Relaxed structures from a DFT study of Gd on Zr's site in Pb2ZrTiO6 (R3m)

They can include metastable forms and reference structures, such as a clean host or a free molecule. Learned potentials proposed many of the starting structures, and made any amorphous part.

A periodic cell (GdO36Pb12Ti6Zr5, charge +1), relaxed in DD-RSH-CAM:
60
Lattice="5.7339 -6.621 -4.7477 -2.867 8.2762 -4.7477 5.7339 6.621 4.7477" pbc="T T T"
O 4.128 2.303 -7.266
Ti 2.908 1.609 -6.146
O 5.642 -1.59 -5.364
O 1.48 5.752 -5.34
O 4.339 5.819 -5.182
O 7.202 5.958 -5.229
O 2.68 3.256 -5.123
O 4.063 0.774 -5.016
Pb 5.902 3.124 -4.856
Pb 3.072 -1.687 -4.793
Pb 0.172 3.271 -4.792
Pb 8.216 8.162 -4.774
Zr 5.83 -0.063 -3.9
Zr 8.644 4.954 -3.904
Zr 2.934 4.939 -3.833
O 4.365 -0.998 -2.867
O 5.643 1.721 -2.859
O 6.992 4.1 -2.926
O 1.221 4.277 -2.91
O 2.604 6.838 -2.886
O 7.131 9.056 -2.874
O 7.32 -0.847 -2.822
O 8.39 6.635 -2.762
O 4.133 9.031 -2.737
Pb 3.178 1.657 -2.63
O 4.21 3.991 -2.647
Pb 5.37 -3.42 -2.462
Pb 0.14 6.379 -2.521
Pb 8.785 1.56 -2.406
Pb 5.966 6.625 -2.427
Ti 5.912 3.403 -1.565
Ti 2.809 -1.68 -1.485
Ti 8.533 -1.743 -1.484
Ti -0.029 3.28 -1.525
Ti 2.996 8.185 -1.449
O 1.409 2.685 -0.653
O 2.591 9.941 -0.678
O 3.113 -0.118 -0.591
O 7.193 2.526 -0.599
O 6.989 7.504 -0.55
O 1.279 7.589 -0.649
O 8.706 0.042 -0.538
O 10.048 2.5 -0.547
O 5.764 4.97 -0.548
O 4.351 12.419 -0.468
O 4.395 2.533 -0.443
O 4.161 7.396 -0.431
Pb 5.604 -0.274 -0.347
Pb 3.067 4.922 0.044
O 4.814 1.737 0.67
Gd 2.555 1.603 0.812
Zr 8.411 1.612 0.903
Zr 5.859 6.613 0.938
O 8.702 3.353 1.909
O 7.351 5.746 1.931
O 4.297 5.804 1.918
O 5.716 8.406 1.883
O 4.277 10.686 1.908
O 3.044 3.484 2.028
Pb 5.597 3.4 2.302

A periodic cell (GdO36Pb12Ti6Zr5, charge -1), relaxed in DD-RSH-CAM:
60
Lattice="5.7339 -6.621 -4.7477 -2.867 8.2762 -4.7477 5.7339 6.621 4.7477" pbc="T T T"
O 4.053 2.29 -7.468
Ti 2.906 1.646 -6.203
O 5.686 -1.625 -5.366
O 1.46 5.78 -5.368
O 2.696 3.271 -5.253
O 4.339 5.798 -5.279
O 7.201 5.887 -5.298
O 4.146 0.763 -5.178
Pb 3.034 -1.606 -4.788
Pb 0.119 3.291 -4.81
Pb 5.813 3.258 -4.71
Pb 8.356 8.17 -4.709
Zr 5.811 -0.01 -3.885
Zr 8.625 4.947 -3.875
Zr 2.907 4.985 -3.914
O 4.335 -1.007 -2.925
O 7.286 -0.867 -2.853
O 5.712 1.741 -2.906
O 4.29 4.015 -2.87
O 7.007 4.105 -2.911
O 1.251 4.218 -2.949
O 2.724 6.701 -2.862
O 7.142 9 -2.898
O 1.658 9.121 -2.865
O 8.407 6.65 -2.819
O 4.249 9.009 -2.8
Pb 5.436 -3.241 -2.47
Pb 8.827 1.593 -2.452
Pb 0.184 6.498 -2.453
Pb 3.058 1.796 -2.441
Pb 5.862 6.69 -2.426
Pb 2.612 11.467 -2.44
Ti 2.785 -1.668 -1.502
Ti 8.547 -1.669 -1.492
Ti -0.002 3.317 -1.54
Ti 5.807 3.332 -1.482
Ti 2.895 8.275 -1.521
O 1.441 2.595 -0.734
O 3.046 -0.076 -0.638
O 8.693 0.025 -0.574
O 4.401 2.459 -0.64
O 7.164 2.508 -0.553
O 10.074 2.482 -0.571
O 1.373 7.465 -0.6
O 7.041 7.46 -0.585
O 2.756 9.932 -0.554
O 5.679 4.954 -0.541
O 4.2 7.417 -0.534
O 4.35 12.431 -0.488
Pb 5.522 0.051 -0.044
Pb 3.05 5.061 0.002
Zr 8.506 1.642 0.862
Gd 2.705 1.652 0.89
Zr 5.836 6.617 0.893
O 5.692 8.409 1.829
O 8.723 3.364 1.894
O 3.095 3.565 1.941
O 7.323 5.73 1.885
O 4.239 5.9 1.877
O 4.305 10.691 1.91

A periodic cell (GdO36Pb12Ti6Zr5, charge +3), relaxed in DD-RSH-CAM with forces of up to 0.20 eV/Å left:
60
Lattice="5.7339 -6.621 -4.7477 -2.867 8.2762 -4.7477 5.7339 6.621 4.7477" pbc="T T T"
O 4.089 2.077 -7.65
Pb 2.919 4.934 -7.126
O 5.607 4.878 -7.141
Ti 2.96 1.502 -6.286
O 5.828 -1.625 -5.432
O 1.447 5.577 -5.372
O 4.214 0.645 -5.281
O 3.423 3.257 -5.275
O 7.174 6.016 -5.236
O 4.224 6.086 -5.216
Pb 0.043 3.312 -4.773
Pb 5.533 3.016 -4.631
Zr 8.585 4.906 -3.99
Zr 5.788 -0.179 -3.935
Zr 2.892 5.051 -3.829
O 6.977 3.876 -3.227
O 7.331 -1.011 -2.964
O 5.493 1.661 -2.964
O 4.031 9.051 -2.964
O 4.351 -1.115 -2.939
O 1.357 4.068 -2.942
O 4.41 4.13 -2.9
O 7.174 9.05 -2.856
O 2.582 6.815 -2.84
O 8.359 6.537 -2.732
Pb 2.953 1.561 -2.519
Pb 8.711 1.81 -2.466
Pb -0.006 6.414 -2.516
Pb 5.982 6.619 -2.492
O 0.546 10.417 -1.787
Ti 2.929 -1.731 -1.53
Ti 8.672 -1.554 -1.457
Ti 0.038 3.246 -1.516
Ti 5.734 3.347 -1.489
Ti 2.984 8.251 -1.438
O 3.1 -0.122 -0.711
O 7.179 2.525 -0.689
O 3.058 9.945 -0.662
O 8.557 0.098 -0.625
O 1.365 2.471 -0.581
O 5.837 5.01 -0.648
O 1.216 7.887 -0.645
O 4.309 12.467 -0.564
O 4.377 2.648 -0.534
O 10.019 2.556 -0.549
O 4.147 7.339 -0.483
O 7.109 7.57 -0.519
Pb 5.99 -0.12 -0.241
Pb 8.667 4.901 -0.096
Pb 3.112 5.003 -0.105
Pb 11.382 -0.047 -0.041
Gd 2.832 1.515 0.778
Zr 8.587 1.649 0.872
Zr 5.832 6.627 0.892
O 4.272 5.604 1.826
O 8.433 3.366 1.871
O 7.329 5.776 1.873
O 5.656 8.359 1.91
O 4.325 10.721 1.856
Pb 5.952 3.371 2.268

A periodic cell (GdO36Pb12Ti6Zr5, charge +2, net moment 1 μB), relaxed in DD-RSH-CAM with forces of up to 0.11 eV/Å left:
60
Lattice="5.7339 -6.621 -4.7477 -2.867 8.2762 -4.7477 5.7339 6.621 4.7477" pbc="T T T"
O 4.079 2.351 -7.272
Pb 2.481 4.725 -7.225
Ti 2.898 1.585 -6.155
O 5.63 -1.588 -5.337
O 1.502 5.774 -5.34
O 4.326 5.858 -5.167
O 7.226 5.958 -5.245
O 2.659 3.251 -5.117
O 4.056 0.812 -4.99
Pb 5.943 3.126 -4.901
Pb 3.067 -1.759 -4.806
Pb 0.14 3.253 -4.773
Zr 5.827 -0.069 -3.9
Zr 8.664 4.993 -3.875
Zr 2.934 4.883 -3.807
O 7.011 4.128 -2.962
O 5.648 1.73 -2.856
O 1.217 4.269 -2.883
O 2.609 6.805 -2.875
O 7.107 9.093 -2.875
O 4.33 -0.905 -2.822
O 7.323 -0.858 -2.814
Pb 3.202 1.548 -2.77
O 8.397 6.657 -2.73
O 4.113 9.015 -2.734
O 4.243 3.988 -2.649
Pb 0.172 6.371 -2.523
Pb 8.757 1.621 -2.393
Pb 5.936 6.666 -2.427
Ti 5.939 3.452 -1.644
Ti 8.54 -1.76 -1.499
Ti 2.828 -1.649 -1.489
Ti -0.018 3.278 -1.512
Ti 2.997 8.18 -1.44
O 2.609 9.922 -0.652
O 7.223 2.563 -0.645
O 1.363 2.674 -0.583
O 5.768 4.955 -0.569
O 1.284 7.579 -0.64
O 3.102 -0.138 -0.536
O 8.699 0.04 -0.543
O 10.039 2.507 -0.541
O 6.983 7.522 -0.548
O 4.338 12.397 -0.511
Pb 5.642 -0.471 -0.395
O 4.44 2.516 -0.436
O 4.164 7.371 -0.427
Pb 11.044 -0.039 -0.036
Pb 3.035 4.978 0.076
O 4.89 1.821 0.566
Gd 2.536 1.593 0.819
Zr 8.351 1.612 0.886
Zr 5.848 6.616 0.933
O 8.701 3.366 1.882
O 4.316 5.744 1.911
O 7.33 5.744 1.949
O 5.713 8.397 1.901
O 4.276 10.693 1.924
O 3.032 3.451 2.049
Pb 5.662 3.506 2.418

A periodic cell (GdO36Pb12Ti6Zr5, charge +3), relaxed in DD-RSH-CAM:
60
Lattice="5.7339 -6.621 -4.7477 -2.867 8.2762 -4.7477 5.7339 6.621 4.7477" pbc="T T T"
O 3.151 0.008 -7.512
O 3.852 2.562 -7.514
Ti 2.969 1.583 -6.204
O 4.408 5.555 -5.402
O 5.51 -1.685 -5.332
O 2.569 3.211 -5.254
O 1.512 5.884 -5.255
O 7.245 6.095 -5.326
O 4.358 1.035 -5.164
Pb 0.051 3.321 -4.862
Pb 5.74 3.262 -4.797
Zr 5.801 -0.062 -3.914
Zr 2.913 4.803 -3.889
Zr 8.51 5.055 -3.885
O 6.47 1.807 -2.969
O 3.662 6.501 -2.953
O 6.767 8.435 -2.959
O 7.088 -1.125 -2.883
O 0.26 1.861 -2.918
O 4.31 3.654 -2.936
O 6.68 4.824 -2.896
O 1.548 8.56 -2.855
O 4.025 9.289 -2.903
O 4.194 -0.731 -2.839
O 1.214 4.347 -2.849
Pb 5.649 -3.23 -2.458
Pb 0.088 6.537 -2.491
Pb 2.886 1.485 -2.431
Pb 8.577 1.685 -2.252
Pb 5.709 6.658 -2.256
Ti 8.526 -1.712 -1.526
Ti 0.06 3.244 -1.464
Ti 5.673 3.366 -1.481
Ti 2.835 8.386 -1.5
Ti 2.875 -1.684 -1.435
O 8.264 0.123 -0.717
O 7.326 2.741 -0.663
O 4.512 7.652 -0.712
O 2.74 -0.102 -0.577
O 10.111 2.227 -0.59
O 4.535 2.298 -0.638
O 1.424 2.64 -0.558
O 1.612 7.211 -0.604
O 7.181 7.197 -0.623
O 2.585 9.929 -0.599
O 5.447 4.973 -0.535
O 4.373 12.265 -0.486
Pb 5.728 -0.096 -0.075
Pb 2.877 5.083 -0.085
Pb 11.406 -0.013 -0.013
Pb 8.624 4.948 -0.036
Zr 8.484 1.625 0.885
Zr 5.75 6.735 0.908
Gd 2.884 1.662 0.976
O 3.886 6.522 1.783
O 8.749 3.35 1.909
O 3.265 3.706 1.879
O 7.089 5.635 1.933
O 3.744 10.163 1.894
Pb 5.816 3.422 2.311

A periodic cell (GdO36Pb12Ti6Zr5, charge +1), relaxed in DD-RSH-CAM:
60
Lattice="5.7339 -6.621 -4.7477 -2.867 8.2762 -4.7477 5.7339 6.621 4.7477" pbc="T T T"
O 3.133 0.119 -7.627
O 3.757 2.634 -7.586
Ti 2.939 1.607 -6.233
O 4.384 5.637 -5.39
O 7.253 5.996 -5.359
O 5.624 -1.65 -5.295
O 4.35 0.99 -5.281
O 2.619 3.246 -5.289
O 1.501 5.93 -5.267
Pb 2.893 -1.685 -4.768
Pb 0.009 3.346 -4.78
Pb 5.761 3.379 -4.751
Pb 2.939 8.18 -4.749
Zr 5.756 0.026 -3.88
Zr 2.926 4.869 -3.936
Zr 8.641 5.053 -3.88
O 7.172 -0.915 -2.871
O 4.194 -0.792 -2.879
O 0.15 1.804 -2.906
O 6.031 1.858 -2.933
O 4.276 3.798 -2.942
O 1.314 4.336 -2.868
O 6.783 4.743 -2.945
O 3.667 6.597 -2.945
O 6.752 8.417 -2.943
O 4.057 9.318 -2.858
O 1.587 8.592 -2.82
Pb 5.731 -3.228 -2.483
Pb 8.581 1.515 -2.454
Pb 2.801 1.67 -2.393
Pb 0.047 6.42 -2.439
Pb 5.732 6.613 -2.244
Ti 2.917 -1.659 -1.508
Ti 8.607 -1.702 -1.547
Ti -0.04 3.283 -1.469
Ti 5.676 3.274 -1.512
Ti 2.853 8.371 -1.449
O 2.711 -0.086 -0.658
O 8.397 0.052 -0.655
O 1.452 2.622 -0.656
O 5.489 5.023 -0.662
O 7.224 7.188 -0.653
O 4.431 2.376 -0.627
O 7.207 2.675 -0.594
O 4.498 7.622 -0.645
O 4.351 12.292 -0.606
O 10.135 2.368 -0.508
O 1.612 7.279 -0.542
O 2.683 9.904 -0.473
Pb 11.352 -0.028 -0.03
Pb 2.849 4.971 -0.04
Zr 8.485 1.63 0.841
Zr 5.742 6.659 0.891
Gd 2.854 1.567 0.962
O 7.168 5.562 1.818
O 8.784 3.338 1.876
O 3.006 3.568 1.89
O 4.154 5.957 1.85
O 4.314 10.687 1.895
Pb 5.817 3.462 2.298

A periodic cell (GdO36Pb12Ti6Zr5, net moment 1 μB), relaxed in HSE06 with forces of up to 0.13 eV/Å left:
60
Lattice="5.7339 -6.621 -4.7477 -2.867 8.2762 -4.7477 5.7339 6.621 4.7477" pbc="T T T"
O 4.018 2.347 -7.507
Ti 2.902 1.658 -6.212
O 1.471 5.802 -5.35
O 5.713 -1.627 -5.349
O 2.689 3.286 -5.256
O 4.328 5.798 -5.292
O 7.193 5.908 -5.274
O 4.152 0.778 -5.189
Pb 0.112 3.269 -4.851
Pb 2.999 -1.559 -4.808
Pb 5.779 3.284 -4.698
Pb 8.415 8.134 -4.727
Zr 5.787 -0.012 -3.899
Zr 8.62 4.908 -3.869
Zr 2.897 4.992 -3.898
O 4.322 -0.971 -2.905
O 7.29 -0.84 -2.865
O 5.726 1.746 -2.889
O 4.303 4.027 -2.882
O 6.993 4.146 -2.881
O 1.267 4.209 -2.915
O 2.728 6.722 -2.865
O 7.064 8.997 -2.862
O 1.894 9.227 -2.937
O 8.409 6.666 -2.825
O 4.252 9.058 -2.76
Pb 8.766 1.448 -2.554
Pb 5.489 -3.258 -2.465
Pb 3.03 1.769 -2.45
Pb 0.095 6.355 -2.514
Pb 5.915 6.614 -2.457
Ti 2.792 -1.667 -1.51
Ti 8.565 -1.68 -1.491
Ti 0.02 3.282 -1.528
Ti 5.785 3.322 -1.464
Ti 2.839 8.23 -1.462
O 1.447 2.566 -0.671
O 3.083 -0.064 -0.618
O 8.649 0.04 -0.595
O 4.344 2.506 -0.644
O 1.363 7.504 -0.597
O 7.062 7.45 -0.575
O 7.103 2.499 -0.49
O 10.068 2.5 -0.536
O 5.665 4.966 -0.522
O 4.214 7.457 -0.511
O 2.763 9.94 -0.517
O 4.344 12.464 -0.471
Pb 5.545 -0.056 -0.18
Pb 3.027 4.973 -0.027
Zr 8.612 1.727 0.755
Gd 2.785 1.617 0.915
Zr 5.821 6.627 0.877
O 5.689 8.427 1.84
O 8.707 3.389 1.905
O 3.107 3.556 1.925
O 7.314 5.759 1.899
O 4.221 5.927 1.89
O 4.353 10.779 1.938
Pb 5.558 3.246 2.296

A periodic cell (GdO36Pb12Ti6Zr5, net moment 1 μB), relaxed in DD-RSH-CAM with forces of up to 0.10 eV/Å left:
60
Lattice="5.7339 -6.621 -4.7477 -2.867 8.2762 -4.7477 5.7339 6.621 4.7477" pbc="T T T"
O 4 2.336 -7.497
Ti 2.9 1.653 -6.204
O 5.714 -1.628 -5.362
O 1.466 5.799 -5.361
O 2.688 3.286 -5.265
O 4.321 5.81 -5.299
O 7.187 5.905 -5.285
O 4.151 0.779 -5.199
Pb 3.001 -1.546 -4.781
Pb 0.121 3.272 -4.835
Pb 5.78 3.283 -4.677
Pb 8.413 8.132 -4.692
Zr 5.787 -0.012 -3.893
Zr 8.627 4.907 -3.869
Zr 2.904 4.994 -3.898
O 4.32 -0.968 -2.915
O 7.291 -0.832 -2.865
O 5.732 1.748 -2.898
O 4.31 4.03 -2.887
O 7.001 4.143 -2.884
O 1.271 4.211 -2.925
O 2.724 6.721 -2.871
O 7.061 9 -2.881
O 1.866 9.205 -2.914
O 8.403 6.661 -2.825
O 4.264 9.056 -2.749
Pb 8.765 1.442 -2.536
Pb 0.106 6.356 -2.491
Pb 5.498 -3.262 -2.438
Pb 3.031 1.77 -2.426
Pb 5.92 6.603 -2.443
Ti 2.793 -1.673 -1.516
Ti 8.563 -1.67 -1.487
Ti 0.023 3.288 -1.542
Ti 5.794 3.322 -1.467
Ti 2.825 8.232 -1.459
O 4.353 2.509 -0.655
O 1.439 2.573 -0.694
O 3.074 -0.076 -0.631
O 8.655 0.045 -0.608
O 10.074 2.499 -0.561
O 7.065 7.446 -0.581
O 1.367 7.489 -0.595
O 7.112 2.498 -0.504
O 5.683 4.967 -0.538
O 4.213 7.466 -0.532
O 2.753 9.938 -0.521
O 4.338 12.458 -0.493
Pb 5.523 -0.058 -0.142
Pb 3.031 4.979 0.005
Zr 8.634 1.741 0.739
Gd 2.764 1.622 0.923
Zr 5.824 6.63 0.88
O 5.695 8.431 1.833
O 8.716 3.394 1.887
O 3.096 3.575 1.938
O 7.315 5.753 1.892
O 4.225 5.928 1.877
O 4.362 10.776 1.92
Pb 5.536 3.234 2.317
